Q: What does HSE06 give for In5GaN6 (P3m1)?
A: The computed band gap is 0.73 eV.

Task: estimate the HSE06 result for GeSiO<sub>4</sub> (Cmmm).
Answer: computed band gap 5.09 eV

Q: What does HSE06@PBE give for WGePbO<sub>6</sub> (P2) (at 0.5 GPa)?
A: The computed band gap is 4.84 eV.

Task: estimate the HSE06 result for In<sub>4</sub>Ga<sub>2</sub>P<sub>3</sub>As<sub>3</sub> (Cm).
Answer: computed band gap 1.26 eV

Task: estimate the r2SCAN result for SiSn (F-43m) (at 2 GPa).
Answer: computed band gap 0.77 eV

Task: estimate the revTPSS result for MnSbO<sub>3</sub> (R3m).
Answer: computed band gap 0.00 eV

Task: estimate the TPSS result for tetragonal YOCl (P4/nmm).
Answer: computed band gap 5.04 eV

Task: estimate the PBE result for BaWGe (P4/nmm) (with the lattice vectors of BaMnGe).
Answer: computed band gap 0.00 eV

Measurements on TiO2 (I41/amd) find a band gap of 3.2 eV (anatase).
Q: What does PBEsol give for anatase (TiO<sub>2</sub>)?
A: The computed band gap is 2.03 eV.

Measurements on SrPd2As2 (I4/mmm) find a band gap of 0 eV (a metal, no gap).
Task: estimate the LDA result for SrPd<sub>2</sub>As<sub>2</sub> (I4/mmm).
Answer: computed band gap 0.00 eV

When unstrained WMoS4 (alloy, P63/mmc) is measured, the band gap is 1.4 eV (photoluminescence at ambient conditions).
Q: What does PBE0 give for WMoS<sub>4</sub> (P-6m2) ((0001)-plane biaxial strain: -3%)?
A: The computed band gap is 2.15 eV.

Task: estimate the PBE result for Y3Sc2N5 (R-3m) (remark: doubtful: the gap is so narrow that the bands may be crossed or inverted).
Answer: computed band gap 0.07 eV